| formula | space group | case | theory | remark | theoretical band-gap energy [eV] | observed |
|---|---|---|---|---|---|---|
| trigonal Ag₂AuIn | P3m1 | - | DFT-r2SCAN | - | 0.00 | - |
| orthorhombic CoCu₂Ta | Pmmn | - | DFT-PBEsol | - | 0.00 | - |
| AlGaS2Te | Imm2 | 1 + 1 superlattice | DSH | - | 3.40 | - |
| CdI2-type O₂Pt | - | - | HISS+SOC | - | 3.94 | O2Pt (P-3m1): band gap 1.8 eV (nanostructure, quoted from Jin et al.) |
| triclinic Ba₃Ca₄Si₂Sn₂Sr | P1 | 2/2 SL | HSEsol | - | 0.66 | - |
| tetragonal KNaNb₂O₆ | P4/mmm | 1/1 SL | DD-r²SCANH | - | 3.23 | - |
| orthorhombic AsHgP | Pmma | 1/1 SL | HSE03 | - | 0.00 | - |
| TaWCo8Cu2 | P-4m2 | 2 + 2 superlattice | DFT-PBEsol | - | 0.00 | - |
| tetragonal AgCuS₄Sc₂ | I4̄ | 1/1 SL | HSE12s | - | 2.65 | - |
| tetragonal O₄SiW | I4₁md | - | DFT-PBEsol | - | 0.25 | - |
| tetragonal Au₂BaP₂Sr | I4̄m2 | 1/1 SL | optPBE-vdW | - | 0.00 | - |
| rhombohedral Cd₂SeTe₃Zn₂ | R3m | 2/2 SL | CAM-B3LYP | doubtful: differences from other cells or methods may come from unequal k-meshes, smearings or other settings | 4.32 | - |
| orthorhombic CoIrW₂ | Pmma | 1/1 SL | DFT-r2SCAN | - | 0.00 | - |
| ZrSnS4 | C2/m | - | rev-vdW-DF2 | - | 0.00 | - |
| hexagonal MoNi₃ | P6₃/mmc | - | DFT-HSE06 | - | 0.00 | - |
| tetragonal AlGaVZn | I4̄m2 | 1/1 SL | DFT-HSE06 | - | 0.00 | - |